{"compound": "orthorhombic potassium triselenide", "space_group": "Cmc2_1, No. 36", "method": "r2SCAN+rVV10", "mean atomic volume [Å^3/atom]": 29.9, "experiment": "volume 30.89 Å³/atom (diffraction)"}
{"compound": "orthorhombic Rh5Be4Ge", "space_group": "Cmmm, No. 65", "method": "r²SCAN", "mean atomic volume [Å^3/atom]": 11.3}
{"compound": "orthorhombic CsFeSnS3", "space_group": "Cmcm, No. 63", "method": "r2SCAN+rVV10", "mean atomic volume [Å^3/atom]": 27.5}
{"compound": "cubic CaSb", "space_group": "Fm-3m, No. 225", "system": "spin-restricted", "method": "r2SCAN+rVV10", "mean atomic volume [Å^3/atom]": 32.2}
{"compound": "hexagonal Hf6CoBi2", "space_group": "P-62m, No. 189", "method": "r²SCAN", "mean atomic volume [Å^3/atom]": 21.2}
{"compound": "tetragonal Ag2BrCl", "space_group": "P4/mmm, No. 123", "method": "r2SCAN+rVV10", "mean atomic volume [Å^3/atom]": 22.2}
{"compound": "tetragonal sodium tetrafluoroborate", "space_group": "I4_1/a, No. 88", "method": "r²SCAN", "mean atomic volume [Å^3/atom]": 10.7, "experiment": "NaBF4 (Cmcm): volume 12.11 Å³/atom (diffraction)"}
{"compound": "monoclinic Na2CrMoO4", "space_group": "P2/m, No. 10", "method": "r2SCAN+U", "mean atomic volume [Å^3/atom]": 11.0}
{"compound": "rhombohedral Ba2SrMoO6", "space_group": "R-3, No. 148", "method": "HSE", "mean atomic volume [Å^3/atom]": 15.7}
{"compound": "monoclinic Ca3ScPd12Ge2", "space_group": "P2_1/m, No. 11", "method": "r²SCAN", "mean atomic volume [Å^3/atom]": 17.5}
{"compound": "monoclinic Li2FeO3", "space_group": "C2, No. 5", "method": "r²SCAN", "mean atomic volume [Å^3/atom]": 8.4}
{"compound": "YBS3", "space_group": "Pna21", "method": "HSE", "mean atomic volume [Å^3/atom]": 19.2}
{"compound": "orthorhombic CaAgPb", "space_group": "Pnma, No. 62", "method": "r²SCAN", "mean atomic volume [Å^3/atom]": 25.9}
{"compound": "tetragonal Sc2Pd6B", "space_group": "P4/mmm, No. 123", "method": "r²SCAN", "mean atomic volume [Å^3/atom]": 15.1}
{"compound": "tetragonal LiSrSeF", "space_group": "P4/nmm, No. 129", "method": "HSE", "mean atomic volume [Å^3/atom]": 19.1}
{"compound": "Ta3W2Ge3C", "space_group": "P63/mcm", "method": "r²SCAN", "mean atomic volume [Å^3/atom]": 14.6}